Relaxed structures from a DFT study of Cd on Sr's site in SrBi2Ta2O9 (Cmc21)

They can include metastable forms and reference structures, such as a clean host or a free molecule. Learned potentials proposed many of the starting structures, and made any amorphous part.

A periodic cell (Bi16CdO72Sr7Ta16), relaxed in r2SCAN:
112
Lattice="0 0 -11.1166 0 11.1055 -5.5583 12.5713 -2.7764 0" pbc="T T T"
O 10.348 8.397 -15.517
O 1.659 8.39 -15.425
O 6.306 8.426 -15.106
O 8.638 4.561 -14.128
O 0.002 6.687 -14.083
O 3.938 7.338 -14.126
Ta 10.482 4.181 -14.028
Ta 2.093 6.957 -14.027
Sr 0 9.726 -13.991
Bi 5.019 3.991 -13.522
Bi 7.541 6.768 -13.528
Bi 5.035 9.547 -13.528
O 10.449 2.651 -12.786
O 2.124 5.426 -12.788
O 10.472 8.24 -12.763
O 1.597 2.625 -12.553
O 10.869 5.484 -12.624
O 1.705 8.26 -12.624
O 6.295 2.694 -12.321
O 6.271 5.465 -12.324
O 6.299 8.237 -12.33
O 8.658 0.981 -11.355
O 3.912 3.753 -11.358
O 0.002 4.475 -11.321
O 8.623 6.56 -11.338
O 3.954 9.335 -11.337
O 0.003 9.948 -11.3
Ta 10.501 1.381 -11.238
Ta 2.07 4.159 -11.236
Ta 10.468 6.939 -11.236
Sr 0.002 6.968 -11.203
Ta 2.107 9.716 -11.235
Cd 12.569 -1.359 -11.134
Bi 7.546 -1.201 -10.746
Bi 5.02 1.576 -10.742
Bi 7.537 4.352 -10.747
Bi 5.036 7.133 -10.743
O 2.234 0.072 -9.96
O 10.451 2.833 -9.951
O 2.126 5.61 -9.953
O 10.437 8.419 -9.986
O 10.927 0.03 -9.861
O 1.645 2.809 -9.862
O 10.864 5.602 -9.846
O 1.713 8.378 -9.847
O 6.279 5.66 -9.551
O 6.275 0.105 -9.547
O 6.291 2.888 -9.55
O 6.301 8.434 -9.544
O 0.004 1.111 -8.573
O 3.934 1.821 -8.554
Ta 10.475 -1.375 -8.473
O 8.638 -0.96 -8.546
Ta 2.095 1.4 -8.471
O 8.636 4.559 -8.526
O 0.003 6.694 -8.543
O 3.94 7.336 -8.525
Sr 0.001 4.177 -8.426
Ta 10.481 4.185 -8.44
Ta 2.094 6.962 -8.437
Sr 0.003 9.722 -8.431
Bi 7.54 1.221 -7.963
Bi 5.023 3.997 -7.963
Bi 7.546 6.772 -7.966
Bi 5.031 9.551 -7.961
O 10.368 8.172 -7.256
O 2.109 -0.091 -7.206
O 10.469 2.691 -7.186
O 2.108 5.463 -7.19
O 10.888 -0.066 -7.065
O 1.687 2.709 -7.064
O 10.928 5.5 -7.047
O 1.646 8.272 -7.046
O 6.277 -0.092 -6.767
O 6.282 2.68 -6.767
O 6.277 5.464 -6.768
O 6.308 8.243 -6.767
O 8.627 0.997 -5.773
O 3.944 3.771 -5.774
O 8.625 6.536 -5.766
O 3.949 9.316 -5.773
Ta 10.477 1.362 -5.671
Ta 2.095 4.139 -5.67
O 0.001 4.391 -5.742
Sr 0 6.896 -5.65
Ta 10.454 6.954 -5.683
Ta 2.118 9.734 -5.682
O 0.002 10.214 -5.742
Sr 0 1.372 -5.643
Bi 7.548 -1.196 -5.18
Bi 5.018 1.571 -5.178
Bi 7.535 4.337 -5.189
Bi 5.038 7.119 -5.19
O 2.135 0.092 -4.43
O 10.46 2.858 -4.422
O 2.114 5.638 -4.426
O 10.873 0.057 -4.267
O 1.7 2.835 -4.265
O 10.915 5.613 -4.31
O 6.275 0.102 -3.985
O 6.289 2.874 -3.989
O 6.274 5.65 -3.992
O 12.57 -1.678 -3.04
O 8.655 -0.959 -2.978
O 3.918 1.81 -2.972
Ta 10.491 -1.393 -2.874
Ta 2.08 1.385 -2.872
Sr 0.001 4.163 -2.865
Bi 7.549 1.221 -2.404
O 2.202 -0.161 -1.704
O 10.973 -0.15 -1.438
O 6.278 -0.086 -1.21

A periodic cell (Bi16CdO72Sr7Ta16, charge +2), relaxed in r2SCAN with forces of up to 0.17 eV/Å left:
112
Lattice="0 0 -11.1166 0 11.1055 -5.5583 12.5713 -2.7764 0" pbc="T T T"
O 10.257 8.277 -15.372
O 1.622 8.428 -15.45
O 6.354 8.369 -15.107
O 8.661 4.553 -14.18
O 3.935 7.353 -14.154
Ta 10.491 4.144 -13.98
O 0.005 6.709 -14.048
Ta 2.097 6.973 -14.031
Sr 0.015 9.739 -13.896
Bi 5.055 9.525 -13.572
Bi 5.021 3.944 -13.529
Bi 7.541 6.728 -13.548
O 2.148 5.465 -12.763
O 10.443 2.67 -12.739
O 1.66 2.673 -12.572
O 10.841 5.51 -12.618
O 1.722 8.27 -12.624
O 10.447 8.304 -12.641
O 6.339 2.676 -12.339
O 6.256 5.452 -12.335
O 6.322 8.231 -12.335
O 8.673 0.978 -11.366
O 3.982 9.335 -11.35
O 3.945 3.77 -11.338
O 0.017 4.465 -11.301
O 8.603 6.558 -11.298
O 0.009 9.94 -11.271
Ta 10.512 1.378 -11.207
Ta 2.117 4.192 -11.234
Ta 10.438 6.94 -11.208
Sr 0.016 6.974 -11.193
Ta 2.141 9.712 -11.231
Cd 0.082 1.661 -11.1
Bi 7.557 -1.237 -10.765
Bi 5.05 1.527 -10.777
Bi 7.518 4.312 -10.766
Bi 5.024 7.104 -10.811
O 1.822 0.052 -10.05
O 10.918 -0.01 -9.866
O 10.48 2.807 -9.901
O 2.134 5.635 -9.932
O 1.66 2.839 -9.847
O 10.863 5.571 -9.842
O 10.45 8.337 -9.841
O 1.746 8.376 -9.843
O 6.289 0.077 -9.571
O 6.287 2.848 -9.559
O 6.228 5.62 -9.572
O 6.319 8.385 -9.583
O 3.905 1.654 -8.651
O 12.519 -1.631 -8.486
O 8.621 -0.938 -8.537
Ta 2.058 1.387 -8.48
O 8.618 4.535 -8.538
O 0.009 6.753 -8.471
O 3.958 7.332 -8.517
Sr 0.021 9.716 -8.53
Ta 10.458 -1.378 -8.438
Sr 0.004 4.202 -8.415
Ta 10.464 4.22 -8.437
Ta 2.126 6.968 -8.431
Bi 7.471 6.744 -8.054
Bi 5.125 9.563 -8.081
Bi 7.542 1.201 -8.004
Bi 5 3.96 -7.976
O 2.091 -0.108 -7.225
O 10.465 2.727 -7.155
O 2.112 5.488 -7.165
O 10.842 -0.032 -7.053
O 1.731 2.703 -7.088
O 10.654 8.224 -7.062
O 10.849 5.543 -7.003
O 1.689 8.341 -7.005
O 6.297 -0.119 -6.787
O 6.259 2.65 -6.775
O 6.23 5.432 -6.805
O 6.302 8.232 -6.805
O 11.937 7.991 -6.298
O 3.956 3.751 -5.763
O 8.614 1.016 -5.738
Sr 0.02 1.383 -5.68
Ta 10.454 1.41 -5.709
Ta 2.112 4.135 -5.662
O 0.008 4.354 -5.746
O 8.471 6.569 -5.727
Sr 0.021 6.861 -5.672
Ta 2.311 9.699 -5.677
O 4.093 9.463 -5.564
Ta 10.265 6.838 -5.538
Bi 7.536 -1.226 -5.273
Bi 4.999 1.529 -5.172
Bi 7.479 4.232 -5.225
Bi 5.097 7.053 -5.209
O 2.175 0.079 -4.42
O 10.503 2.857 -4.396
O 2.094 5.635 -4.41
O 10.857 0.066 -4.263
O 1.736 2.832 -4.265
O 10.989 5.608 -4.297
O 6.288 0.021 -3.986
O 6.293 2.817 -3.996
O 6.259 5.588 -4.009
O 0.041 1.125 -3.074
O 3.944 1.76 -2.976
Ta 10.551 -1.279 -2.942
Ta 2.085 1.377 -2.865
Sr 0.051 4.194 -2.874
O 8.698 -1.078 -2.83
Bi 7.59 1.182 -2.392
O 2.15 -0.149 -1.639
O 11.019 -0.101 -1.459
O 6.304 -0.107 -1.227

A periodic cell (Bi16CdO72Sr7Ta16, charge +2), relaxed in r2SCAN with forces of up to 0.30 eV/Å left:
112
Lattice="0 0 -11.1166 0 11.1055 -5.5583 12.5713 -2.7764 0" pbc="T T T"
O 0.594 10.785 -16.258
O 1.686 8.379 -15.471
O 10.431 8.326 -15.448
O 6.343 8.378 -15.121
O 8.653 4.566 -14.206
O 12.569 3.942 -14.079
O 3.946 7.336 -14.117
Ta 10.494 4.187 -14.032
Ta 2.105 6.973 -14.018
Sr 12.562 6.962 -13.95
Bi 7.534 6.748 -13.551
Bi 5.045 9.537 -13.579
Bi 5.021 3.951 -13.542
O 2.119 5.453 -12.76
O 10.431 2.743 -12.716
O 10.43 8.298 -12.673
O 1.636 2.654 -12.582
O 10.843 5.533 -12.648
O 1.701 8.28 -12.637
O 6.306 8.235 -12.351
O 6.345 2.696 -12.35
O 6.257 5.457 -12.337
O 8.633 1.006 -11.357
O 3.917 3.741 -11.351
O 3.965 9.323 -11.356
Cd 12.475 -1.061 -11.256
O 12.556 1.679 -11.317
Ta 2.085 4.143 -11.261
O 8.59 6.558 -11.309
O 12.569 7.168 -11.263
Ta 10.466 1.422 -11.224
Sr 12.56 4.191 -11.223
Ta 10.431 6.928 -11.233
Ta 2.119 9.715 -11.25
Bi 7.54 -1.23 -10.778
Bi 5.023 1.528 -10.776
Bi 7.502 4.308 -10.789
Bi 5.013 7.122 -10.833
O 1.917 0 -10.019
O 10.906 0.011 -9.879
O 1.603 2.799 -9.866
O 10.441 2.809 -9.88
O 2.12 5.591 -9.947
O 10.841 5.562 -9.861
O 10.462 8.328 -9.864
O 1.729 8.364 -9.864
O 6.28 0.077 -9.58
O 6.272 2.847 -9.563
O 6.213 5.609 -9.572
O 6.316 8.381 -9.596
O 3.856 1.584 -8.733
O 8.624 -0.987 -8.565
Sr 12.557 6.948 -8.561
Ta 10.461 -1.376 -8.46
O 12.568 3.952 -8.517
O 8.621 4.546 -8.498
Ta 2.106 6.912 -8.496
O 3.932 7.323 -8.531
O 12.557 -1.617 -8.422
Sr 12.534 1.429 -8.416
Ta 2.007 1.463 -8.409
Ta 10.46 4.205 -8.422
Bi 7.463 6.759 -8.097
Bi 5.115 9.563 -8.081
Bi 7.528 1.207 -8.012
Bi 5.028 4.005 -7.983
O 2.096 -0.092 -7.214
O 2.096 5.488 -7.164
O 10.836 -0.021 -7.077
O 1.754 2.745 -7.056
O 10.491 2.75 -7.111
O 1.63 8.292 -7.058
O 10.668 8.251 -7.052
O 10.917 5.59 -7.033
O 6.287 -0.111 -6.796
O 6.259 2.654 -6.795
O 6.245 5.445 -6.814
O 6.303 8.222 -6.82
Ta 2.288 9.574 -5.795
O 8.604 1.013 -5.743
Ta 10.453 1.354 -5.664
O 3.969 3.784 -5.748
Sr 12.557 4.069 -5.669
O 0.012 4.34 -5.717
O 8.479 6.62 -5.716
Ta 10.257 6.922 -5.655
Sr 12.554 -1.387 -5.64
Ta 2.125 4.167 -5.628
O 4.092 9.393 -5.649
Bi 7.556 -1.205 -5.259
Bi 5.011 1.54 -5.191
Bi 7.501 4.246 -5.21
Bi 5.096 7.059 -5.217
O 2.154 0.081 -4.425
O 10.496 2.827 -4.372
O 2.11 5.644 -4.397
O 10.962 5.639 -4.362
O 10.837 0.01 -4.266
O 1.745 2.83 -4.263
O 6.279 0.039 -4.005
O 6.302 2.826 -4.008
O 6.266 5.595 -4.013
O 0.043 1.124 -3.021
O 3.951 1.78 -2.978
Ta 10.497 -1.4 -2.863
O 8.655 -1.079 -2.907
Ta 2.099 1.365 -2.882
Sr 12.569 1.398 -2.898
Bi 7.582 1.192 -2.412
O 2.241 -0.185 -1.685
O 10.924 -0.047 -1.494
O 6.304 -0.111 -1.251

A periodic cell (Bi36CdO162Sr17Ta36), relaxed in r2SCAN:
252
Lattice="12.5713 8.3291 0 12.5713 -8.3291 0 0 0 -16.6749" pbc="T T T"
Bi 7.532 -1.207 -16.308
Bi 17.608 -1.208 -16.307
Bi 5.016 1.57 -16.305
Bi 20.123 1.569 -16.306
Bi 7.536 4.337 -16.315
Bi 17.605 4.337 -16.314
O 10.444 -2.73 -15.521
O 14.697 -2.73 -15.522
O 2.223 0.072 -15.517
O 22.92 0.072 -15.516
O 10.465 2.853 -15.527
O 14.675 2.853 -15.527
O 10.938 -5.522 -15.416
O 14.204 -5.522 -15.416
O 10.861 0.045 -15.405
O 14.281 0.045 -15.404
O 10.929 5.622 -15.43
O 14.212 5.622 -15.43
O 6.296 -2.679 -15.114
O 18.846 -2.679 -15.114
O 6.264 0.091 -15.102
O 18.877 0.091 -15.102
O 6.288 2.877 -15.114
O 18.853 2.876 -15.113
O 12.571 -7.222 -14.139
O 12.571 -1.633 -14.101
O 8.62 -1.011 -14.111
O 16.522 -1.012 -14.11
O 3.931 1.827 -14.113
O 21.21 1.826 -14.111
O 12.57 3.913 -14.09
O 8.642 4.577 -14.149
O 16.499 4.576 -14.149
Ta 10.477 -6.927 -14.026
Ta 14.664 -6.927 -14.026
Sr 12.57 -4.149 -13.982
Ta 10.465 -1.379 -14.013
Ta 14.676 -1.379 -14.013
Sr 12.57 1.391 -13.994
Ta 10.484 4.19 -14.028
Ta 14.657 4.19 -14.027
Sr 12.57 6.956 -13.996
Bi 7.544 -4.333 -13.527
Bi 17.596 -4.334 -13.528
Bi 5.028 -1.562 -13.529
Bi 20.113 -1.561 -13.529
Bi 7.537 1.216 -13.526
Bi 17.604 1.215 -13.526
O 10.46 -2.858 -12.743
O 14.681 -2.859 -12.744
O 2.101 -0.069 -12.745
O 23.041 -0.068 -12.744
O 10.454 2.715 -12.748
O 14.687 2.713 -12.749
O 10.897 -5.61 -12.626
O 14.245 -5.611 -12.626
O 10.871 -0.055 -12.629
O 14.271 -0.056 -12.629
O 10.881 5.508 -12.634
O 14.26 5.507 -12.634
O 6.294 -2.864 -12.327
O 18.847 -2.863 -12.327
O 6.268 -0.085 -12.329
O 18.874 -0.085 -12.328
O 6.298 2.689 -12.333
O 18.844 2.689 -12.333
O 8.631 -4.562 -11.342
O 16.511 -4.562 -11.342
O 12.571 -3.915 -11.299
O 3.942 -1.774 -11.339
O 21.199 -1.773 -11.339
O 8.623 1.01 -11.344
O 16.518 1.01 -11.344
O 12.571 1.635 -11.321
O 12.571 7.184 -11.299
Sr 12.571 -6.956 -11.2
Ta 10.477 -4.181 -11.234
Ta 14.664 -4.181 -11.234
Sr 12.57 -1.392 -11.208
Ta 10.47 1.382 -11.239
Ta 14.671 1.383 -11.239
Sr 12.57 4.158 -11.213
Ta 10.472 6.931 -11.237
Ta 14.669 6.931 -11.237
Bi 7.537 -1.207 -10.746
Bi 17.604 -1.207 -10.746
Bi 5.031 1.567 -10.747
Bi 20.11 1.567 -10.746
Bi 7.541 4.345 -10.746
Bi 17.599 4.345 -10.746
O 10.454 -2.698 -9.966
O 14.686 -2.697 -9.967
O 2.116 0.082 -9.969
O 23.025 0.082 -9.968
O 10.458 2.857 -9.965
O 14.683 2.857 -9.966
O 10.878 -5.499 -9.84
O 14.263 -5.498 -9.84
O 10.87 0.06 -9.847
O 14.271 0.06 -9.846
O 10.873 5.609 -9.845
O 14.269 5.609 -9.845
O 6.298 -2.68 -9.55
O 18.843 -2.68 -9.55
O 6.298 2.875 -9.551
O 18.843 2.875 -9.55
O 6.27 0.097 -9.549
O 18.87 0.097 -9.549
O 8.621 -1.001 -8.555
O 16.52 -1.002 -8.555
O 3.945 1.776 -8.555
O 21.196 1.777 -8.555
O 8.625 4.553 -8.553
O 16.517 4.551 -8.553
O 12.571 -7.188 -8.527
Ta 10.471 -6.93 -8.455
Ta 14.67 -6.93 -8.455
O 12.57 -1.625 -8.53
Ta 10.469 -1.374 -8.454
Ta 14.672 -1.374 -8.454
O 12.571 3.922 -8.532
Ta 10.473 4.18 -8.452
Ta 14.668 4.18 -8.452
Sr 12.571 -4.151 -8.428
Sr 12.571 1.399 -8.429
Sr 12.571 6.949 -8.431
Bi 7.541 -4.339 -7.965
Bi 17.601 -4.339 -7.966
Bi 5.024 -1.567 -7.965
Bi 20.117 -1.567 -7.965
Bi 7.536 1.212 -7.962
Bi 17.605 1.212 -7.962
O 10.458 -2.86 -7.192
O 14.684 -2.861 -7.193
O 2.115 -0.091 -7.199
O 23.026 -0.09 -7.199
O 10.459 2.701 -7.179
O 14.682 2.7 -7.18
O 10.874 -5.616 -7.056
O 14.267 -5.617 -7.056
O 10.87 -0.052 -7.061
O 14.271 -0.053 -7.06
O 10.881 5.498 -7.064
O 14.26 5.497 -7.063
O 6.293 -2.876 -6.77
O 18.848 -2.876 -6.77
O 6.264 -0.095 -6.771
O 18.876 -0.095 -6.77
O 6.292 2.682 -6.767
O 18.849 2.681 -6.767
O 8.626 -4.557 -5.774
O 16.515 -4.557 -5.774
O 12.571 -3.921 -5.755
O 3.945 -1.788 -5.782
O 21.197 -1.788 -5.783
O 8.62 1.006 -5.769
O 16.52 1.006 -5.769
Sr 12.57 -6.95 -5.651
Ta 10.476 -4.182 -5.674
Ta 14.665 -4.182 -5.674
Sr 12.57 -1.396 -5.654
Ta 10.468 1.381 -5.668
Ta 14.673 1.381 -5.668
O 12.57 1.632 -5.735
Sr 12.57 4.157 -5.65
Ta 10.47 6.934 -5.675
Ta 14.671 6.934 -5.675
O 12.571 7.189 -5.744
Bi 7.531 -1.205 -5.184
Bi 17.609 -1.205 -5.184
Bi 5.015 1.578 -5.18
Bi 20.127 1.578 -5.179
Bi 7.543 4.342 -5.187
Bi 17.598 4.342 -5.187
O 10.455 -2.683 -4.426
O 14.685 -2.683 -4.427
O 2.14 0.101 -4.438
O 23.001 0.101 -4.437
O 10.446 2.863 -4.399
O 14.694 2.864 -4.4
O 10.88 -5.478 -4.263
O 14.262 -5.477 -4.262
O 10.868 0.054 -4.275
O 14.273 0.054 -4.275
O 10.874 5.617 -4.277
O 14.267 5.617 -4.277
O 6.287 -2.676 -3.997
O 18.854 -2.676 -3.997
O 6.262 0.1 -3.986
O 18.879 0.1 -3.986
O 6.291 2.874 -3.986
O 18.85 2.874 -3.987
O 12.571 -7.236 -3.053
O 12.57 -1.637 -2.957
O 8.618 -1.014 -2.993
O 16.523 -1.014 -2.993
O 3.911 1.827 -2.984
O 21.23 1.828 -2.984
O 12.57 3.907 -2.992
O 8.638 4.566 -2.968
O 16.503 4.565 -2.968
Ta 10.498 -6.945 -2.884
Ta 14.643 -6.945 -2.884
Sr 12.57 -4.162 -2.871
Ta 10.464 -1.387 -2.902
Ta 14.677 -1.387 -2.902
Sr 12.57 1.386 -2.874
Ta 10.485 4.189 -2.886
Ta 14.656 4.189 -2.886
Sr 12.57 6.95 -2.87
Bi 7.557 -4.334 -2.41
Bi 17.583 -4.335 -2.409
Bi 5.025 -1.566 -2.407
Bi 20.115 -1.565 -2.409
Bi 7.529 1.218 -2.409
Bi 17.612 1.218 -2.409
O 10.445 -2.921 -1.669
O 14.696 -2.923 -1.671
O 2.196 -0.151 -1.702
O 22.947 -0.15 -1.7
O 10.471 2.696 -1.623
O 14.67 2.695 -1.624
O 10.854 -0.077 -1.497
O 14.287 -0.078 -1.496
O 10.941 5.501 -1.488
O 14.2 5.5 -1.488
O 10.991 -5.712 -1.438
O 14.149 -5.713 -1.438
O 6.307 -2.862 -1.206
O 18.833 -2.862 -1.207
O 6.262 -0.086 -1.209
O 18.879 -0.085 -1.208
O 6.281 2.683 -1.218
O 18.86 2.684 -1.218
O 8.666 -4.603 -0.255
O 16.475 -4.604 -0.255
O 12.57 -3.858 -0.207
O 3.938 -1.803 -0.224
O 21.203 -1.802 -0.223
O 8.611 1.019 -0.215
O 16.53 1.019 -0.215
O 12.571 1.595 -0.192
O 12.571 7.443 -0.188
Ta 10.507 -4.192 -0.125
Ta 14.634 -4.192 -0.125
Ta 2.111 -1.374 -0.127
Sr 12.57 -1.367 -0.09
Ta 23.029 -1.373 -0.127
Ta 10.459 1.37 -0.12
Ta 14.681 1.37 -0.12
Sr 12.57 4.105 -0.097
Cd 12.57 -6.925 -0.007

A periodic cell (Bi36CdO162Sr17Ta36, charge +2), relaxed in r2SCAN:
252
Lattice="12.5713 8.3291 0 12.5713 -8.3291 0 0 0 -16.6749" pbc="T T T"
O 4.082 -1.627 -16.671
Ta 22.838 -1.469 -16.651
Cd 12.635 -6.647 -16.633
Bi 7.556 -1.212 -16.295
Bi 17.6 -1.201 -16.293
Bi 5.027 1.531 -16.314
Bi 20.127 1.558 -16.28
Bi 7.454 4.291 -16.325
Bi 17.665 4.311 -16.295
O 1.811 0.078 -15.604
O 10.446 -2.718 -15.487
O 14.732 -2.675 -15.513
O 10.488 2.873 -15.5
O 14.657 2.887 -15.512
O 10.905 -5.535 -15.415
O 14.223 -5.467 -15.382
O 22.837 -0.016 -15.385
O 10.857 0.062 -15.385
O 14.299 0.075 -15.378
O 10.992 5.64 -15.402
O 14.175 5.684 -15.438
O 6.345 -2.693 -15.091
O 18.792 -2.712 -15.088
O 6.283 0.091 -15.104
O 18.88 0.086 -15.086
O 6.272 2.852 -15.105
O 18.854 2.88 -15.095
O 3.892 1.659 -14.22
O 8.66 4.601 -14.17
O 16.488 4.606 -14.162
O 12.577 -1.61 -14.084
O 8.625 -0.995 -14.086
O 16.532 -0.99 -14.062
O 21.18 1.843 -14.099
O 12.567 3.94 -14.052
O 12.509 -7.163 -14.047
Ta 10.454 -6.914 -13.988
Ta 14.62 -6.927 -14.019
Sr 12.554 -4.127 -13.956
Ta 10.471 -1.355 -13.984
Ta 14.684 -1.354 -13.986
Sr 12.581 1.406 -13.98
Ta 10.483 4.172 -13.976
Ta 14.652 4.205 -14.009
Sr 12.58 6.987 -13.895
Bi 7.559 -4.329 -13.497
Bi 17.598 -4.315 -13.505
Bi 5.047 -1.553 -13.532
Bi 20.089 -1.562 -13.526
Bi 7.542 1.215 -13.514
Bi 17.597 1.212 -13.489
O 2.085 -0.093 -12.775
O 10.463 -2.826 -12.707
O 14.679 -2.849 -12.734
O 23.013 -0.019 -12.658
O 10.425 2.727 -12.717
O 14.71 2.737 -12.737
O 10.834 -5.568 -12.605
O 14.284 -5.62 -12.624
O 10.88 -0.031 -12.605
O 14.272 -0.034 -12.604
O 10.86 5.532 -12.613
O 14.268 5.521 -12.611
O 6.296 -2.854 -12.309
O 18.828 -2.875 -12.329
O 6.277 -0.082 -12.317
O 18.878 -0.081 -12.3
O 6.29 2.684 -12.331
O 18.843 2.701 -12.304
O 8.61 -4.512 -11.273
O 16.517 -4.54 -11.32
O 12.579 -3.923 -11.293
O 21.18 -1.768 -11.309
O 3.952 -1.747 -11.321
O 8.633 1.016 -11.31
O 16.519 1.027 -11.32
O 12.575 1.668 -11.312
O 12.565 7.197 -11.276
Sr 12.552 -6.929 -11.19
Ta 10.46 -4.157 -11.204
Ta 14.672 -4.16 -11.217
Ta 2.109 -1.381 -11.217
Sr 12.581 -1.388 -11.195
Ta 23.024 -1.383 -11.202
Ta 10.474 1.395 -11.208
Ta 14.669 1.404 -11.217
Sr 12.576 4.188 -11.18
Bi 7.539 -1.202 -10.744
Bi 17.592 -1.191 -10.722
Bi 5.032 1.573 -10.734
Bi 20.108 1.579 -10.728
Bi 7.542 4.357 -10.72
Bi 17.606 4.358 -10.735
O 2.125 0.116 -9.973
O 10.481 -2.671 -9.935
O 14.693 -2.681 -9.949
O 23.017 0.067 -9.89
O 10.457 2.865 -9.931
O 14.682 2.876 -9.939
O 10.87 -5.484 -9.818
O 14.27 -5.482 -9.829
O 10.9 0.078 -9.825
O 14.272 0.08 -9.829
O 10.867 5.612 -9.824
O 14.283 5.631 -9.825
O 6.308 -2.672 -9.535
O 18.842 -2.664 -9.539
O 6.279 0.11 -9.538
O 18.866 0.114 -9.526
O 6.302 2.88 -9.533
O 18.834 2.879 -9.522
O 12.575 -7.165 -8.502
O 12.585 -1.602 -8.494
Ta 10.478 -1.323 -8.45
O 8.634 -0.968 -8.539
O 16.527 -0.973 -8.533
O 3.957 1.79 -8.534
O 21.194 1.797 -8.516
O 12.571 3.95 -8.497
O 8.617 4.568 -8.532
O 16.528 4.569 -8.521
Ta 10.47 -6.904 -8.426
Ta 14.68 -6.908 -8.448
Sr 12.587 -4.13 -8.425
Ta 14.675 -1.351 -8.433
Sr 12.586 1.429 -8.403
Ta 10.47 4.201 -8.427
Ta 14.68 4.205 -8.432
Sr 12.566 6.968 -8.414
Bi 7.548 -4.325 -7.972
Bi 17.593 -4.326 -7.96
Bi 5.04 -1.553 -7.955
Bi 20.112 -1.552 -7.954
Bi 7.537 1.236 -7.969
Bi 17.6 1.235 -7.964
O 10.451 -2.824 -7.179
O 14.697 -2.83 -7.166
O 2.116 -0.062 -7.176
O 14.285 -5.582 -7.053
O 23.034 -0.019 -7.103
O 10.458 2.731 -7.141
O 14.696 2.73 -7.149
O 10.89 -5.574 -7.04
O 10.877 -0.026 -7.039
O 14.291 -0.023 -7.038
O 10.86 5.535 -7.043
O 14.271 5.523 -7.048
O 6.31 -2.862 -6.761
O 18.834 -2.846 -6.762
O 6.282 -0.07 -6.758
O 6.298 2.708 -6.755
O 18.881 -0.051 -6.744
O 18.855 2.698 -6.746
O 8.638 -4.538 -5.762
O 16.531 -4.539 -5.755
O 3.969 -1.772 -5.763
Sr 12.607 -6.934 -5.678
Ta 14.682 -4.164 -5.655
Ta 10.469 -4.108 -5.712
O 12.576 -3.906 -5.723
O 21.182 -1.752 -5.747
Ta 2.125 -1.379 -5.667
O 8.628 1.021 -5.726
O 16.526 1.032 -5.727
Ta 14.678 1.407 -5.651
O 12.58 1.656 -5.72
O 12.576 7.194 -5.697
Sr 12.59 -1.369 -5.638
Ta 23.028 -1.376 -5.645
Ta 10.477 1.405 -5.641
Sr 12.57 4.186 -5.634
Bi 7.58 -1.173 -5.21
Bi 17.572 -1.184 -5.202
Bi 5.014 1.586 -5.177
Bi 20.096 1.561 -5.205
Bi 7.519 4.342 -5.197
Bi 17.635 4.344 -5.192
O 10.47 -2.67 -4.401
O 14.688 -2.667 -4.398
O 2.161 0.092 -4.399
O 14.679 2.88 -4.35
O 10.864 -5.452 -4.258
O 14.301 -5.468 -4.25
O 23.01 0.048 -4.301
O 10.892 0.068 -4.264
O 14.272 0.078 -4.261
O 10.475 2.866 -4.344
O 10.857 5.609 -4.261
O 14.3 5.622 -4.268
O 6.337 -2.671 -3.998
O 18.806 -2.681 -4
O 6.269 0.075 -3.974
O 18.871 0.081 -3.979
O 6.295 2.87 -3.985
O 18.869 2.86 -3.969
O 12.6 -7.189 -3.08
Ta 10.555 -6.806 -2.95
O 8.633 -0.978 -2.998
O 16.529 -0.981 -2.995
O 3.932 1.784 -2.965
O 8.614 4.559 -2.962
Sr 12.589 6.955 -2.959
Ta 14.651 -6.935 -2.859
Sr 12.616 -4.105 -2.868
O 12.581 -1.604 -2.933
Ta 10.478 -1.355 -2.887
Ta 14.683 -1.347 -2.891
Sr 12.572 1.435 -2.855
O 12.574 3.998 -2.903
Ta 10.459 4.218 -2.859
Ta 14.685 4.209 -2.876
O 16.523 4.573 -2.947
O 21.263 1.714 -2.831
Bi 5.146 -1.524 -2.502
Bi 20.013 -1.546 -2.472
Bi 7.579 -4.35 -2.372
Bi 17.563 -4.352 -2.414
Bi 7.57 1.243 -2.4
Bi 17.595 1.242 -2.393
O 10.455 -2.875 -1.635
O 14.705 -2.871 -1.639
O 2.137 -0.124 -1.625
O 10.479 2.736 -1.585
O 14.672 2.746 -1.584
O 11.018 -5.639 -1.456
O 23.223 -0.088 -1.507
O 10.855 -0.042 -1.485
O 14.304 -0.038 -1.485
O 14.203 -5.65 -1.444
O 10.845 5.565 -1.429
O 14.245 5.587 -1.44
O 18.782 -2.851 -1.215
O 6.345 -2.845 -1.21
O 6.316 -0.08 -1.223
O 18.847 -0.078 -1.213
O 6.303 2.708 -1.21
O 18.847 2.703 -1.181
O 24.502 -0.308 -0.75
O 8.666 -4.58 -0.241
O 16.503 -4.576 -0.224
O 12.582 -3.853 -0.164
O 8.616 1.056 -0.211
O 16.536 1.055 -0.198
O 12.577 1.608 -0.177
Ta 10.503 -4.153 -0.109
Ta 14.678 -4.133 -0.105
O 21.037 -1.719 -0.136
Ta 2.296 -1.393 -0.11
Sr 12.58 -1.346 -0.074
Ta 10.469 1.392 -0.098
Ta 14.684 1.395 -0.098
Sr 12.582 4.11 -0.106
